GFN1-xTB (tight binding) run on ordered Al0.5Ga1.5O3 [R3], (0001) plane strained biaxially by +1.5% finished: average volume per atom = 11 A^3/atom
WC run on Hf1 Mn1 Si1 [P63/mmc], keeping the BeHfSi lattice finished: density of states within about 0.2 eV of the Fermi energy = 0.880 states/eV per atom, maximum local spin moment = 0.000 μ_B
PBE+U run on Ca2 O6 Ti1 Zr1 [I4/m] (remark: doubtful) finished: orientationally averaged effective hole mass (harmonic average) = 0.784 m₀
r²SCAN run on ordered CdS0.5Te0.5 [P4/mmm] finished: theoretical density = 6.543 g/cm^3, ⟨d_NN⟩ = 2.890 Å, lattice parameter along the a axis = 4.109 Å, unit cell dimension c = 5.779 Å, mean distance between the cadmium site and the 6 closest atoms = 2.900 Å
HSE06@PBE run on Cd1 Cl6 Cs2 Pb1 [P4/mmm] finished: calculated E_g = 1.9 eV
GGA-PBEsol run on Fe1 Ru1 [P4/mmm], under uniaxial strain of +1% in the [100] direction, other dimensions fixed (remark: doubtful) finished: ⟨d_NN⟩ = 2.545 Å, shortest Fe–neighbor distance in the first coordination shell = 2.545 Å, longest Fe bond length in the first coordination shell = 2.595 Å
GGA-PBEsol run on O1 Te1 Zr1 [I-4m2] finished: average volume per atom = 22 A^3/atom
GGA-PBE run on Ba1 O9 Sr2 Zr3 [P4/mmm] finished: calculated min. direct gap = 3.587 eV
rVV10 run on C1 Se1 Sn2 Te5 [P3m1] finished: average volume per atom = 29 A^3/atom
GGA-PBE run on ZrTiO4 [I-4m2], +0.8% biaxial strain in the (001) plane finished: lattice parameter along the a axis = 3.951 Å, unit cell dimension c = 10.16 Å, theoretical density = 4.254 g/cm^3, ⟨d_NN⟩ = 2.001 Å, shortest Zr–neighbor distance in the first coordination shell = 2.053 Å, longest Zr bond length in the first coordination shell = 2.177 Å [measured: unstrained ZrTiO4 (orthorhombic, Pbcn): density = 5.15 g/cm³ (theoretical density from unit cell)]
PET-OMat-S (machine-learned potential) run on L21 TaRu2Al, at a pressure of 15 GPa finished: average volume per atom = 14 A^3/atom
GGA-PBE run on Mo1 O1 S1 [Cmmm] finished: average volume per atom = 14 A^3/atom
PET-OMat-S (machine-learned potential) run on C2 Fe1 Li1 O6 [R32], +1.5% strain applied along the [0001] axis finished: E_strain = 0.807 meV per atom, applied uniaxial stress (σ > 0 for tension) = 1.662 GPa
GGA-PBE run on HgGeI4, sheet finished: CBM depth below vacuum = 5.0 eV
mBJ run on zabuyelite (Li2CO3) [C2/c], +2.4% biaxial strain in the (001) plane, other dimensions held finished: calculated min. direct gap = 7.590 eV [measured: unstrained Li2CO3 (C2/c): optical gap = 7.5 eV (roughly, between 7.1 and 7.6 eV by the onset's assumed shape, at 295 K, by reflection electron energy loss spectroscopy)]
PBE+U run on CsMgGdS3 [Cmcm] finished: net spin moment = 0.0 μ_B/atom